DFT results

HSE06 run on Ruddlesden–Popper Ba3O7Zr2 finished: computed smallest direct gap = 4.86 eV, computed band gap with SOC = 4.70 eV
r2SCAN run on Nb2PdS5 [C2/m, No. 12] finished: mean atomic volume = 19.3 Å³/atom
HSE06 run on AgO2Sc [P63/mmc, No. 194] finished: computed smallest direct gap = 4.24 eV, computed band gap with SOC = 3.53 eV; vs observed: AgO2Sc (R-3m): optical gap 3.8 eV (powder, diffuse reflectance)
r2SCAN run on IrLaO3 [Pnma, No. 62] finished: bulk modulus K = 202 GPa
r²SCAN0 run on Al9Si2O16(BO3) [Pmn21] finished: formation enthalpy = -3.27 eV per atom
r2SCAN run on BaGe5(101) surface [Imma, No. 74] (remark: perhaps lowered by a distortion) finished: surface energy σ = 0.43 J/m^2
r2SCAN run on Ti3NbC [C2/m], (010) surface finished: workfunction = 4.05 eV
r2SCAN run on MgCd2Te3 [Imm2], temperature: 300 finished: κL along the highest-κ direction at 300 K (r2SCAN, BTE) = 5.19 W/m-K, directionally averaged lattice thermal conductivity κl at 300 K for a monoisotopic composition (Peierls–Boltzmann equation, r2SCAN) = 5.08 W/m-K, τ_4ph⁻¹/τ_tot⁻¹ for heat-carrying modes (r2SCAN-BTE, T = 300 K) = 22.4 %, phonon mean free path at 50% cumulative lattice thermal conductivity at 300 K (BTE, r2SCAN) = 187.8 nm, BTE-calculated LTC along the a axis at 300 K using r2SCAN = 5.19 W/m-K, lattice contribution to the thermal conductivity along b at 300 K (Boltzmann transport, r2SCAN meta-GGA) = 4.79 W/m-K
r2SCAN run on antiperovskite CInY3(100) surface finished: surface energy σ = 1.25 J/m^2
r2SCAN run on CdNaSn [Imm2, No. 44] finished: mean atomic volume = 26.0 Å³/atom
a learned potential, Reuss's bound at 300 K, on a structure that the potential relaxed and DFT didn't run on Al2Ge2La [P-3m1, No. 164] finished: Reuss bulk modulus at 300 K from a machine-learning interatomic potential = 72.1 GPa
r²SCAN+U run on Mn5V4O12 [C2/c] finished: bulk modulus K = 161 GPa
r2SCAN run on Hf2MgN3 [Immm, No. 71] finished: current spin polarisation (positive for majority spin) = 0.00 %, smallest principal plasma frequency = 4.58 eV, largest principal plasma frequency = 5.92 eV, resistivity–mean free path product = 14.8 10⁻¹⁶ Ω m², resistivity × electron MFP, best axis = 11.7 10⁻¹⁶ Ω m², resistivity times electron mean free path along the axis where the product is largest = 18.8 10⁻¹⁶ Ω m²
AMSET without the carriers' screening of phonons (r²SCAN's bands fitted to HSE06's, with spin-orbit coupling) run on aluminum monotelluride (AlTe) [P63/mmc, No. 194] finished: μh (AMSET, 300 K) = 214 cm² V⁻¹ s⁻¹, peak thermoelectric power factor (PF) for holes calculated with AMSET at 300 K = 5.3 μW/(cm K²), thermoelectric power from AMSET for 10¹⁹ holes/cm³ at 300 K = 201 μV K⁻¹, dimensionless figure of merit at 300 K, optimized over hole concentration, for an assumed phonon thermal conductivity = 0.14, hole drift mobility along the second-best axis at T = 300 K from AMSET = 89 cm² V⁻¹ s⁻¹, hole POP scattering rate at 300 K (undoped crystal) = 19.2 per ps
r2SCAN run on BaSnZn [P63/mmc, No. 194] finished: formation enthalpy = -0.64 eV per atom
HSE06 run on LiMgO4V [Cmcm, No. 63] finished: computed bandgap energy = 5.04 eV; vs observed: band gap 3.43 eV (powder, UV-Vis diffuse reflectance)
r2SCAN run on scandium(III) selenide (Sc2Se3) [Fddd, No. 70] finished: mean atomic volume = 24.2 Å³/atom
r2SCAN run on weberite-type calcium pyroantimonate finished: mean atomic volume = 12.7 Å³/atom; vs observed: Ca2Sb2O7 (Fd-3m): volume 12.27 Å³/atom (diffraction)
r2SCAN run on pyrite-type rhodium diselenide finished: formation enthalpy = -0.46 eV per atom
HSE06 run on ordered Mg0.25Zn0.75S [P-43m, No. 215] finished: phonon thermal conductivity in the direction of highest conductivity at 300 K from HSE06 Boltzmann transport calculations = 18.59 W/m-K
HSE06 run on Ba2GeSe [Cmcm, No. 63] finished: computed bandgap energy = 0.00 eV
r²SCAN, for the best-conducting or the mean polarisation run on hafnium ditelluride (HfTe2) [P-3m1, No. 164] finished: ħω_p of the lowest plasmon (most conductive polarisation or polarisation average) = 0.47 eV
r²SCAN+rVV10 run on Rb2LiNbS4 [Fddd] finished: computed Kane parameter Ep for the transition across the lowest direct bandgap = 0.12 eV
r²SCAN, from the optical spectrum run on Mo3N4Zr [Pm-3m, No. 221] finished: ħω_p (Drude) = 5.75 eV